* Se5S (space group C2, No. 5): MACE-MPA-0+D3(BJ) (machine-learned potential) (remark: doubtful: it relaxed to a cell whose proportions differ from the given one's by over 8%) compression modulus 19 GPa
* ordered K2LiAs0.5P0.5 (space group Amm2, No. 38): PET-OMat-S (machine-learned potential) compression modulus 16 GPa
* Na5Ag3Se4 (space group P-43m, No. 215): PET-MAD-S 1.6 (machine-learned potential) compression modulus 36 GPa
* Pb2TeS (space group P4/mmm): GGA-PBEsol compression modulus 49 GPa
* Ga5AlP5N (space group Cm, No. 8): SevenNet-l3i5 (machine-learned potential) compression modulus 82 GPa
* Ba2ZnTeO6 (space group Fm-3m, No. 225): GGA-PBE compression modulus 108 GPa [observed: Ba2ZnTeO6 (12-layer polytype, R-3m): bulk modulus 108 GPa (powder, synchrotron X-ray diffraction in a diamond anvil cell with neon)]
* Na6CdCl8 (space group Fm-3m): GGA-PBE compression modulus 20 GPa
* NaGeSiN3 (space group Cm): GGA-PBE compression modulus 161 GPa
* In6SbAs4P (space group Cm, No. 8): SevenNet-0 (machine-learned potential) compression modulus 41 GPa
* ordered Mg0.25Cd0.25Zn0.5S (space group R3m, No. 160): MACE-MPA-0 (machine-learned potential) compression modulus 60 GPa
* Ti2TaAl3 (space group Pmmm, No. 47): GGA-PBEsol compression modulus 136 GPa
* Li3PSe2S2 (space group Fmm2): PET-OMat-S+D3(BJ) (machine-learned potential) compression modulus 35 GPa
* Al6P4SbAs (space group Cm, No. 8): GFN1-xTB (tight binding) compression modulus 70 GPa
* ordered CuIn0.5Al0.5O2 (space group P-3m1, No. 164): GGA-PBEsol compression modulus 156 GPa
* LiGaS2 (lithium gallium sulfide) (space group I-42d, No. 122): SevenNet-0 (machine-learned potential) compression modulus 39 GPa
* YInSi2O7 (space group C2, No. 5): SevenNet-l3i5 (machine-learned potential) compression modulus 138 GPa
* LaPdRuSn2 (space group I-4m2, No. 119): PET-MAD-S 1.6 (machine-learned potential) compression modulus 86 GPa
* La2Al3Ru (space group R-3m, No. 166): PET-OMat-S (machine-learned potential) compression modulus 76 GPa
* ordered W0.5Mo0.5Pt (space group Pmm2, No. 25): rev-vdW-DF2 compression modulus 299 GPa
* zincblende indium(III) antimonide (space group F-43m, No. 216): MACE-MPA-0+D3(BJ) (machine-learned potential) compression modulus 45 GPa [observed: bulk modulus 46.9 GPa (298 K, adiabatic)]
* ordered GaTe0.25Se0.25S0.5 (space group Cm, No. 8): MACE-MPA-0+D3(BJ) (machine-learned potential) compression modulus 33 GPa
* CuGaI4 (space group C2/m, No. 12): DFT-LDA compression modulus 23 GPa
* Cd8SeS3Te4 (space group P3m1): PET-MAD-S 1.6 (machine-learned potential) compression modulus 45 GPa
* ordered Y2Se0.5S0.5Te2 (space group Imm2, No. 44): PET-OMat-S (machine-learned potential) compression modulus 45 GPa